WC run on MgLu2Zn (Fm-3m) finished: electronic DOS in a window of about ±0.2 eV centered on the Fermi energy = 0.928 states/eV per atom, mean Fermi velocity ⟨v_F⟩ = 3.015 10⁵ m/s
MACE-MPA-0 (machine-learned potential) run on Mg6HgSe3Te4 (R3m, #160) finished: volume = 31.6 Å³/atom
AM05 run on Al5C3N (P6_3mc, #186), (10-10) biaxial strain, ε = -3% finished: computed bandgap energy = 0.20 eV; vs experimental value: unstrained Al5C3N (alloy, P63/mmc): band gap = 2.2 eV
rev-vdW-DF2 run on NaLuO2 (P6_3/mmc, #194), at p = 4 GPa finished: volume = 12.8 Å³/atom
HSE06 run on Nb3N2 (R-3c) finished: volume = 12.2 Å³/atom
SCAN run on CsCl-type RuSi, applied [110]–[001] shear of +1.12% finished: electronic DOS in a window of about ±0.2 eV centered on the Fermi energy = 0.095 states/eV per atom, E_strained − E_unstrained = 1.007 meV/atom, τ = 1.202 GPa
r2SCAN run on InB4P3As2 (R3m), at 6 GPa finished: volume = 14.1 Å³/atom
r2SCAN run on Hf2RuZn (Fm-3m, #225) finished: electronic DOS in a window of about ±0.2 eV centered on the Fermi energy = 0.464 states/eV per atom, mean Fermi velocity ⟨v_F⟩ = 4.237 10⁵ m/s
HSE06 run on TiNi2Si2 (I4/mmm) finished: formation enthalpy = -0.66 eV/atom
SevenNet-0 (machine-learned potential) run on LuRhF6 (R-3, #148) finished: G_H = 21.29 GPa, aggregate Young's modulus Y (VRH) = 49.36 GPa, elastic stiffness constant C11 = 44.67 GPa, elastic stiffness constant C12 = -1.64 GPa, elastic stiffness constant C13 = 22.69 GPa, elastic stiffness constant C33 = 64.43 GPa
HSE06 run on ZnAl2GeN4 (I-42m, #121) finished: computed bandgap energy = 4.25 eV
PET-MAD-S 1.6 (machine-learned potential) run on AuBiOTe (Cmme, #67) finished: frequency of the lowest Γ-point optical mode (negative values denote imaginary frequencies) = 15.33 cm⁻¹
PET-MAD-S 1.6 (machine-learned potential) run on ordered ZnSe0.5Te0.5 (P3m1, #156), at p = 0.5 GPa finished: frequency of the lowest Γ-point optical mode (negative values denote imaginary frequencies) = 29.76 cm⁻¹
LDA run on ScTi2N2 (Immm, #71) finished: electronic DOS in a window of about ±0.2 eV centered on the Fermi energy = 0.560 states/eV per atom
PBEsol run on BaPbWO6 (P312, #149) finished: formation enthalpy = -2.00 eV/atom
PBEsol run on Ti3TaIn2 (P4/mmm, #123), at p = 10 GPa finished: frequency of the lowest Γ-point optical mode (negative values denote imaginary frequencies) = 107.5 cm⁻¹